DFT results

Crystal  Symmetry  Case  experiment  Theory  Electron work function [eV]
Fe3Hf2Sc  P4/mmm, no. 123  (100) surface, outermost layer half a plane of Fe, subsurface ScHf2  -  r2SCAN  3.8
CaIn2P2  P63/mmc  (10-10) surface, ending in In (out of InP) over P (out of InP) and Ca  -  r2SCAN  3.5
Rh  Fm-3m  (110) surface, ending in Rh over Rh  work function 4.8 eV ((110) face)  r2SCAN  4.5
Sc7GeS5  Cmcm, no. 63  (100) surface, outermost layer Sc7GeS5, subsurface Sc7GeS5  -  r2SCAN  3.2
Sc3Ni2Zn3  P-62m  (11-21) surface, ending in Zn over 2 Ni  -  r2SCAN  3.7
Al8Fe4La  I4/mmm, no. 139  (101) surface, outermost layer Al, subsurface Fe2Al2  -  r2SCAN  4.3
PdSr  Cmcm, no. 63  (110) surface, outermost layer Sr, subsurface Pd  -  r2SCAN  2.2
Ta3Mo5  Immm  (013) surface, ending in Ta over Ta and Mo  -  r2SCAN  3.8
Sr3Ca3Au4  Amm2  (010) surface, ending in Au over 2 Ca  -  r2SCAN  3.0
α-ditantalum carbide  P-3m1, no. 164  (01-11) surface, outermost layer Ta, subsurface C  -  r2SCAN  4.5
Bi4Ca10O3  I4/mmm, no. 139  (101) surface, outermost layer half a plane of CaO, subsurface Ca, CaO and Ca  -  r2SCAN+rVV10  3.1
Nd4MgIr  F-43m  (111) surface, ending in 3 Nd over Mg  -  r2SCAN  2.8
GaIrSr  P4/nmm, no. 129  (001) surface, outermost layer Sr, subsurface Ga  -  r2SCAN  2.3
Sc5SiO5  C2/m, no. 12  (20-1) surface, outermost layer half a plane of Sc, subsurface O  -  r2SCAN  4.7
antiperovskite manganese copper nitride  -  (111) surface, outermost layer N, subsurface Mn3Cu  -  r2SCAN  4.9
NiAs-type PtSn  P63/mmc  (10-10) surface, ending in Sn over 2 Pt  -  r2SCAN  4.5